{"formula": "K1 La1 S2", "sg": "R3̄m", "xc": "an optimally tuned hybrid with spin-orbit coupling", "calculated band-gap energy [eV]": 4.21, "experimental value": "K1 La1 S2 (R-3m): band gap 3.82 eV (doped, band edge in photoluminescence excitation)"}
{"formula": "Ni1 Os1 Ti2", "sg": "Fm3̄m", "xc": "r²SCAN", "ΔH_f [eV per atom]": -0.57}
{"formula": "As3 Ba3 La1", "sg": "R3c", "xc": "HSEsol", "calculated E_g (direct) [eV]": 1.35, "crystal density [g/cc]": 5.66, "signed distance to the hull of all other phases (positive above) [meV/atom]": -12}
{"formula": "YNiP", "sg": "P63/mmc", "xc": "r²SCAN", "crystal density [g/cc]": 5.87, "E_coh [eV per atom]": 5.39, "total density of states (TDOS) at E_F [per eV per atom]": 0.47}
{"formula": "Ag1 Cu1 F8", "sg": "Imm2", "xc": "PBE", "crystal density [g/cc]": 3.91, "E_coh [eV per atom]": 2.40, "total density of states (TDOS) at E_F [per eV per atom]": 0.57}
{"formula": "Sr2FeCrO6", "sg": "I4mm", "xc": "r²SCAN+U", "calculated E_g (direct) [eV]": 0.28}
{"formula": "Hf1 O3 Rb2", "sg": "Cmc2₁", "xc": "r²SCAN+rVV10", "ΔH_f [eV per atom]": -2.63}
{"formula": "Ca5 Sn3", "sg": "P6₃/mcm", "xc": "r²SCAN+rVV10", "crystal density [g/cc]": 3.63, "E_coh [eV per atom]": 3.41, "total density of states (TDOS) at E_F [per eV per atom]": 0.756}
{"formula": "Ge1 Pd3", "sg": "I4̄", "xc": "r²SCAN", "ΔH_f [eV per atom]": -0.42}
{"formula": "Gd1 Pt5", "sg": "F4̄3m", "xc": "PBE", "G-modulus [GPa]": 70, "Young's modulus E [GPa]": 187}
{"formula": "Be2 Li10 O7", "sg": "P1̄", "xc": "PBE", "atomic volume [Å³ per atom]": 8.3}
{"formula": "As1 Eu1 Na1 S4", "sg": "Ama2", "xc": "r²SCAN", "crystal density [g/cc]": 3.73, "signed distance to the hull of all other phases (positive above) [meV/atom]": 14, "E_coh [eV per atom]": 3.69}
{"formula": "In1 Lu2 Pt2", "sg": "P4/mbm", "xc": "r²SCAN", "net magnetic moment μ [μ_B/atom]": 0.00}
{"formula": "cotunnite-type ZrO2", "sg": "Pnma", "xc": "HSE06", "calculated band-gap energy [eV]": 4.41, "experimental value": "ZrO2 (phase not stated): band gap 5.8 eV"}
{"formula": "Cl5 Cr1 Rb3", "sg": "C2/c", "xc": "r²SCAN+U", "atomic volume [Å³ per atom]": 30.4}
{"formula": "La1 Li2 O4 Tl1", "sg": "I4̄2m", "xc": "a search for the first decomposition (r²SCAN), in part estimated by learned potentials", "first-step weight loss due to O₂ release [%]": 1.5}
{"formula": "CaZn(CO3)2", "sg": "R-3", "xc": "HSE06", "net magnetic moment μ [μ_B/atom]": 0.00}
{"formula": "N1 O2 V3", "sg": "P4/mmm", "xc": "PBE", "crystal density [g/cc]": 5.48, "signed distance to the hull of all other phases (positive above) [meV/atom]": 154, "E_coh [eV per atom]": 6.18, "total density of states (TDOS) at E_F [per eV per atom]": 0.24}
{"formula": "CoMnF8", "sg": "P-1", "case": "element: Li", "xc": "r²SCAN+U", "average binding energy E_b of Li in the voids of the host lattice [eV per atom]": 6.99, "V_avg for Li intercalation [V]": 6.99, "ΔV/V_0 on Li insertion [%]": 27.4, "number of Li atoms inserted per formula unit": 1, "E_hull of the Li-filled phase (that phase excluded from the hull) [meV/atom]": 14}
{"formula": "Mn1 Na2 S2", "sg": "Ibam", "xc": "PBE", "ΔH_f [eV per atom]": -0.98}
{"formula": "GdRh2Zn", "sg": "Fm-3m", "xc": "r²SCAN", "net magnetic moment μ [μ_B/atom]": 1.78}
{"formula": "Eu1 F1 O1", "sg": "P4/nmm", "xc": "HSE06", "calculated band-gap energy [eV]": 3.04}
{"formula": "Ag3Cd2Fe3S8", "sg": "Cc", "xc": "r²SCAN+rVV10", "ΔH_f [eV per atom]": -0.46}
{"formula": "GaWCl6", "sg": "Pm", "xc": "r²SCAN+D4", "ΔH_f [eV per atom]": -1.18}
{"formula": "F9 K3 Ti2", "sg": "Cm", "xc": "r²SCAN+U", "crystal density [g/cc]": 2.90, "signed distance to the hull of all other phases (positive above) [meV/atom]": 68}
{"formula": "Mn2Zn", "sg": "P6/mmm", "xc": "PBE", "net magnetic moment μ [μ_B/atom]": 0.00}
{"formula": "Ca1 Co4 P3", "sg": "P4/mmm", "xc": "r²SCAN", "net magnetic moment μ [μ_B/atom]": 0.00}
{"formula": "Ag1 F6 K1 Ni2", "sg": "P4/mmm", "xc": "r²SCAN+U", "crystal density [g/cc]": 4.99, "signed distance to the hull of all other phases (positive above) [meV/atom]": 11}
{"formula": "As2 Mn2 Na1", "sg": "I4/mmm", "xc": "PBE", "spontaneous magnetization μ_0M_s in GGA-PBE [T]": 0.00}
{"formula": "Os1 Sb1 Ta1", "sg": "F4̄3m", "xc": "r²SCAN", "atomic volume [Å³ per atom]": 19.8}
{"formula": "C1 Ce3 Tl1", "sg": "Pm3̄m", "xc": "r²SCAN", "ΔH_f [eV per atom]": -0.43}
{"formula": "P4 Y5", "sg": "R3̄m", "case": "spin-restricted", "xc": "r²SCAN", "ΔH_f [eV per atom]": -1.65}